Calculated properties

[LDA] BAl3N4 (P-43m): volume = 9 Å³/atom
[GFN1-xTB (tight binding)] Ge3Si7 (R3m), +1.6% biaxial strain in the (010) plane: volume = 23 Å³/atom
[PBE+D3(BJ)] ordered TlGaS0.5Se1.5 (P3m1): volume = 26 Å³/atom
[PET-MAD-S 1.6 (machine-learned potential)] Ti2VCN2 (C2/m), ordered, space group C2/m: volume = 9 Å³/atom
[GFN1-xTB (tight binding)] ordered AlP0.5As0.25Sb0.25 (Pmm2), [001] axis strained uniaxially by +1.5%: volume = 22 Å³/atom
[PET-OMat-S (machine-learned potential)] Pd3Sn (Pmmn): volume = 16 Å³/atom [lab value: Pd3Sn (Pm-3m): volume = 15.61 Å³/atom (diffraction)]
[MACE-MPA-0 (machine-learned potential)] ZrCoH3 (Cmcm): volume = 8 Å³/atom
[PET-OMat-S (machine-learned potential)] Ta2VO6 (Cmmm): volume = 12 Å³/atom [lab value: Ta2VO6 (P42/mnm): volume = 11.05 Å³/atom (diffraction)]
[PBEsol] CoCu (P-6m2): volume = 11 Å³/atom
[PBEsol] K4HgCS (R3m), -2% (0001) biaxial strain: volume = 29 Å³/atom
[SevenNet-0 (machine-learned potential)] IrCoSi2 (Pmn21): volume = 13 Å³/atom
[SevenNet-l3i5 (machine-learned potential)] Pb2TiMoO6 (Fm-3m): volume = 13 Å³/atom
[r²SCAN] ordered Al1.5Ga0.5O3 (Cm): volume = 10 Å³/atom
[PBEsol] PbVO3 (P4mm), +0.8% (110) biaxial strain: volume = 13 Å³/atom [lab value: unstrained PbVO3 (P4mm): volume = 13.53 Å³/atom (300 K, diffraction)]
[r²SCAN] ordered W0.5Mo0.5C (Pmm2): volume = 10 Å³/atom
[PET-OMat-S (machine-learned potential)] W2MoCrC4 (Cm): volume = 10 Å³/atom
[LDA] Au2CoSn (Fm-3m): volume = 16 Å³/atom
[PBEsol] hexagonal CdTe: volume = 34 Å³/atom [lab value: CdTe (F-43m): volume = 34.01 Å³/atom (diffraction)]
[r²SCAN] AuIn2Sn2Sb (R3m), -1.2% (0001) biaxial strain: volume = 27 Å³/atom
[LDA+U] MgO (Fm-3m): volume = 9 Å³/atom [lab value: volume = 9.34 Å³/atom (diffraction)]
[PBE] ordered Cs0.5K0.5I (R-3m), 2 GPa: volume = 46 Å³/atom
[LDA] BaPbPI (Pmm2): volume = 44 Å³/atom
[PET-OMat-S (machine-learned potential)] NaFeAs (P4/nmm), [001] axis strained uniaxially by +1%: volume = 18 Å³/atom
[SevenNet-0 (machine-learned potential)] SnSiO4 (P21), at 6 GPa: volume = 12 Å³/atom
[r²SCAN] Sb (Pm-3m): volume = 29 Å³/atom [lab value: volume = 31.55 Å³/atom (diffraction)]
[PBE+D3(BJ)] ZrSSe (C2/m): volume = 23 Å³/atom
[PBE] ErZn5 (P6/mmm), -1.5% uniaxial strain along [0001] (remark: doubtful: the cells may be in different spin or electronic states, so their differences needn't come from the stated change): volume = 17 Å³/atom [lab value: unstrained ErZn5 (P6/mmm): volume = 17.54 Å³/atom (diffraction)]
[PBEsol] InGaSb2 (P3m1), -1% biaxial strain in the (0001) plane: volume = 31 Å³/atom
[PBEsol] MgGeN2 (P3m1), -1.5% uniaxial strain along [0001]: volume = 12 Å³/atom
[PBE] rock salt HfC (Fm-3m): volume = 12 Å³/atom
[PET-OMat-S (machine-learned potential)] GaNbO4 (C2/m): volume = 13 Å³/atom [lab value: GaNbO4 (C2): volume = 12.59 Å³/atom (diffraction)]
[PBE] CrMoN2 (Pnnm) (remark: doubtful: the cells may differ in a second way, such as a distortion that only some of them made, so their differences needn't come from the stated change): volume = 9 Å³/atom